Calculated properties

GeSiCSn [P3m1] | PET-MAD-S 1.6 (machine-learned potential) | enthalpy of formation: 0.38 eV per atom
TiCu [P6̄m2] | DFT-PBEsol | enthalpy of formation: 0.10 eV per atom; vs expt.: TiCu (P4/nmm): formation enthalpy = -19.2 kJ/mol (powder, high-temperature calorimetry)